Q: What does PBEsol+D3 give for InGa2Al3P6 (P-4m2, #115) (at 0.5 GPa)?
A: The calculated energy gap is 1.44 eV.

Task: estimate the DFT-PBEsol result for Cs5CuSbAs (R3m, #160).
Answer: calculated energy gap 0.88 eV

Q: What does rSCAN give for NaAlAsH (P63mc, #186) (at 12 GPa)?
A: The calculated energy gap is 2.17 eV.

Task: estimate the DFT-PBEsol result for Hf2TiSiC4 (P3m1, #156).
Answer: calculated energy gap 0.75 eV

Q: What does DFT-PBEsol give for Th2NAsO (P3m1) (+1.5% biaxial strain in the (0001) plane, other dimensions held)?
A: The calculated energy gap is 0.82 eV.

Q: What does rev-vdW-DF2 give for LiTiRhPb (F-43m, #216) (at 10 GPa)?
A: The calculated energy gap is 1.10 eV.

As measured, unstrained NiMoO4 (P2/c) has a band gap of 1.7 eV (polycrystal, 295 K, optical reflectance edge).
Task: estimate the DFT-PBEsol result for wolframite-type NiMoO4 (P2/c, #13) (+1.2% uniaxial strain along [100]) (remark: not the ground state; doubtful: the gap is so narrow that the bands may be crossed or inverted).
Answer: calculated energy gap 0.13 eV

Task: estimate the MS1 result for CaHf2Ir2 (Fmmm, #69).
Answer: calculated energy gap 0.00 eV

Task: estimate the DFT (LDA) result for Rb2FCl (R-3m, #166).
Answer: calculated energy gap 4.82 eV

Task: estimate the HSE06+D3 result for HfZr3Cl8 (R3m, #160).
Answer: calculated energy gap 1.43 eV

Task: estimate the DFT-HSE06 result for MgCd2Hg2Se5 (Imm2, #44) (on the lattice of MgCd2Hg2S5).
Answer: calculated energy gap 1.29 eV

Q: What does DD-PBE0 give for BeZn5S4Se2 (P3m1, #156)?
A: The calculated energy gap is 3.10 eV.

Q: What does DFT-HSE06 give for MgCu2GeSeTe3 (Cm, #8) (on the lattice of MgCu2SiSeTe3)?
A: The calculated energy gap is 1.04 eV.

Q: What does DFT-r2SCAN give for SrRhF6 (R-3, #148)?
A: The calculated energy gap is 0.38 eV.

Experiment gives unstrained Ni3Sn (P63/mmc) a band gap of 0 eV (a metal, no gap).
Task: estimate the DFT-HSE06 result for D019 Ni3Sn (-2.4% uniaxial strain along [1-100]).
Answer: calculated energy gap 0.00 eV

Q: What does AM05 give for Sc3HfZr2P6 (C2/m, #12)?
A: The calculated energy gap is 0.00 eV.

Measurements on H2 (solid, P63/mmc) find an optical gap of 10.9 eV (electronic excitation threshold at zero pressure).
Task: estimate the GW (G₀W₀@r²SCAN) result for H (Pa-3, #205) (at 4 GPa).
Answer: calculated energy gap 13.15 eV

Q: What does AM05 give for SrCa2O3 (P-3m1, #164) (at 12 GPa)?
A: The calculated energy gap is 3.29 eV.

Experiment gives Mg2GeO4 (spinel, Fd-3m) an optical gap of 5.1 eV (film, spectroscopic ellipsometry).
Task: estimate the HISS result for spinel Mg2GeO4 (+3% uniaxial strain along [001], other dimensions held).
Answer: calculated energy gap 6.35 eV

Experiment gives NbS2 (phase not stated) a band gap of 0 eV (a metal, no gap).
Task: estimate the HSE06+D3(BJ) result for 1T-NbS2 (P-3m1, #164).
Answer: calculated energy gap 0.00 eV

Q: What does evGW@r²SCAN give for Si2Se3O (C2, #5)?
A: The calculated energy gap is 4.60 eV.

When Zr2Al (phase not stated) is measured, the band gap is 0 eV (metallic, no gap).
Q: What does revTPSS give for Zr2Al (I4/mmm, #139)?
A: The calculated energy gap is 0.00 eV.

Task: estimate the DFT-HSE06 result for BeZn4S4Se (Imm2, #44).
Answer: calculated energy gap 3.35 eV

Q: What does DFT-HSE06 give for TaRhNi2 (P4/mmm)?
A: The calculated energy gap is 0.00 eV.